First-principles data

According to r2SCAN meta-GGA, KMgZnBO3Cl2 (R3) has a formation energy of -2.32 eV/atom. At the DFT-LDA level, Cd2HgSe3 (P3m1) shows a volume of 27.3 Å³/atom. At the HSE06 hybrid DFT level, Mg2Zn4Se4STe (P1) shows an electron effective mass of 0.16 m_e. At the HSE06 hybrid DFT level, WMo2O8 (P-3m1) (under biaxial strain of +3% in the (0001) plane) shows a density of states within about 0.4 eV of the Fermi level of 0.242 states/eV per atom. According to rVV10, GaBr (Cmcm) has a lattice constant a of 3.940 Å, a lattice constant b of 12.90 Å, a lattice constant c of 4.740 Å, a density of 4.123 g/cm³, a mean distance to the nearest neighbour of 2.563 Å and a mean distance from Br to its 2 nearest neighbours of 2.613 Å. According to DFT (PBEsol), ScVO4 (Cmcm) has a lowest optical phonon at the zone centre (negative if imaginary) of 131.2 cm⁻¹, a mean electronic relative permittivity of 4.482 and a long-wavelength refractive index (mean over directions) of 2.117. According to DFT (PBEsol), Mg2HgZn2O5 (R3m) (at 6 GPa) (remark: doubtful: the gap is so narrow that the bands may be crossed or inverted) has a calculated band gap of 0.02 eV. At the HSE12s level, InGa2B2Bi5 (R3m) shows a calculated band gap of 0.00 eV. According to rVV10, Ti2Sn3S7Se3 (P3m1) (-1.5% uniaxial strain along [11-20]) has a lowest optical phonon at the zone centre (negative if imaginary) of 14.86 cm⁻¹. At the r²SCAN+SOC level, Cs2Pb2Cl5Br (Amm2) shows a volume of 36.5 Å³/atom. According to vdW-DF-cx, ZnSe (P3m1) (under biaxial strain of +1% in the (0001) plane) has a volume of 23.7 Å³/atom. Experimentally, unstrained ZnSe (F-43m) has a volume of 22.76 Å³/atom (diffraction). According to RS-DDH, stannite Cu2ZnSiS4 has a calculated band gap of 2.52 eV. When Cu2ZnSiS4 (α, orthorhombic) is measured, the band gap is 3.25 eV. At the DFT (PBEsol) level, HfReB2 (Amm2) shows a lowest optical phonon at the zone centre (negative if imaginary) of 140.6 cm⁻¹. At the GW (G₀W₀@PBE) level, PI3 (P-1) shows a calculated smallest direct gap of 3.216 eV. At the r2SCAN meta-GGA level, hexagonal Ti3Sn shows a lowest optical phonon at the zone centre (negative if imaginary) of 80.60 cm⁻¹. At the sX-LDA level, Ra4TeSeF4 (Cmmm) shows a volume of 26.1 Å³/atom.